First-principles data

Calculations on Pb2TeS (space group R-3m, No. 166) (uniaxially strained by +2% along [11-20]) with hybrid DFT (HSE06) yield a theoretical E_g^dir of 0.913 eV.
Calculations on VCoNiSi6 (space group I4mm, No. 107) with MACE-MPA-0 (machine-learned potential) yield a mean atomic volume of 14 Å³ per atom.
With DFT (LDA), we obtain for Mn6AgZnN2 (space group P4/mmm, No. 123) (uniaxially strained by +1% along [110]) a unit cell dimension a of 3.733 Å, a unit-cell parameter c of 7.538 Å, a density of 8.393 g/cc, a mean nearest-neighbour (NN) spacing of 2.017 Å, a shortest center-to-vertex distance in the Mn coordination polyhedron of 1.868 Å and a maximum first-shell bond length around manganese of 1.901 Å.
With DFT (PBEsol), we obtain for Hf3ZrO8 (space group P-42m, No. 111) (uniaxially strained by +1% along [001]) an average strain perpendicular to the loading direction of -0.107 %.
With DFT (PBEsol), we obtain for Ti8N5 (space group P-4m2, No. 115) ((100) biaxial strain, ε = -1.5%) a DOS near E_F (about ±0.4 eV) of 0.542 states/eV per atom, a strain energy E_s of 6.280 meV per atom and a ⟨σ_∥⟩ (tension positive) of -6.112 GPa.
With PET-OMAD-S+D3(BJ) (machine-learned potential), we obtain for Al5P2As2Sb (space group I-4m2) a mean atomic volume of 22 Å³ per atom.
With PET-OMat-S (machine-learned potential), we obtain for Nb2Ti3N5 (space group I4/mmm) (+2% uniaxial strain along [100]) a strain energy E_s of 3.941 meV per atom and an applied uniaxial stress (σ > 0 for tension) of 6.088 GPa.
With r2SCAN+D3(BJ), we obtain for KScHf2O6 (space group Amm2, No. 38) (remark: doubtful: it includes the strain energy of another functional's geometry) a formation energy from the elements of -3.4 eV atom⁻¹.
Calculations on LiPF6 (space group R-3) with PBE+D4 yield a mean atomic volume of 11 Å³ per atom.
With DFT (PBEsol), we obtain for wurtzite ZnSe (space group P63mc, No. 186) (uniaxially strained by -0.5% along [0001]) a theoretical E_g of 1.3 eV. When unstrained ZnSe (wurtzite, P63mc) is measured, the band gap is 2.8 eV (0 K, direct).
Calculations on Sr2PbSnO6 (space group Fm-3m, No. 225) with DFT (PBEsol) yield a bulk modulus K of 138 GPa.
Calculations on Ga2AsCl (space group Pmn21, No. 31) ((001) biaxial strain, ε = -2%) with DFT (PBEsol) yield a mean atomic volume of 25 Å³ per atom.
With DFT (r2SCAN), we obtain for In (space group I-43d, No. 220) (-3% (001) biaxial strain, out-of-plane dimension fixed) (remark: doubtful) a strain energy E_s of 15.30 meV per atom.
With WC, we obtain for MgMn4S6 (space group R-3, No. 148) a magnetic moment per atom of 0.1 μB/atom.
Calculations on BP (space group P63/mmc, No. 194) with optB88-vdW yield a C44 of 8.43 GPa and an isotropic Poisson ratio (VRH) of 0.234. Experimentally, BP (F-43m) has a Poisson's ratio of 0.19.
With PBE+U, we obtain for Gd3Rh5B2 (space group P4/mbm) a magnetic moment per atom of 2.1 μB/atom.
Calculations on GaAs (space group P63/mmc, No. 194) with PET-OMat-S (machine-learned potential) (remark: without LO-TO splitting) yield a highest optical phonon frequency at Γ of 155 1/cm. When GaAs (F-43m) is measured, the highest zone-centre phonon is 269.1 cm⁻¹ (polycrystal, 295 K, micro-Raman).
Calculations on V2Sn2S7Se (space group P3m1, No. 156) with PBE+D3(BJ) yield a magnetic moment per atom of 0.2 μB/atom.
Calculations on MgZnO2 (space group R-3m, No. 166) (uniaxially strained by -2% along [0001]) with DFT (PBEsol) yield a static dielectric constant of 15.
With DFT (LDA), we obtain for TaNbSi2C4 (space group P3m1, No. 156) (P3m1 ordering, 20% unlike pairs) (remark: doubtful: it includes the strain energy of another functional's geometry) a formation energy from the elements of 0.0 eV atom⁻¹.
With SevenNet-0 (machine-learned potential), we obtain for InGaPSb (space group Pmm2) a mean atomic volume of 28 Å³ per atom.
Calculations on Ti4CrAlN2 (space group P-6m2, No. 187) (uniaxially strained by -0.5% along [0001]) with MACE-MPA-0 (machine-learned potential) yield a strain energy E_s of 0.250 meV per atom and an applied uniaxial stress (σ > 0 for tension) of -1.252 GPa.
With DFT (LDA), we obtain for CuSe2 (space group Pa-3, No. 205) a unit cell dimension a of 5.987 Å, a density of 6.855 g/cc and a mean nearest-neighbour (NN) spacing of 2.403 Å. Experimentally, it has a = 6.116 Å (krutaite).
With DFT (LDA), we obtain for MgLa2O4 (space group I4/mmm) (+2.4% uniaxial strain along [110], other dimensions held) (remark: doubtful) a direction-averaged hole mass m_h (harmonic mean) of 1.813 m_0.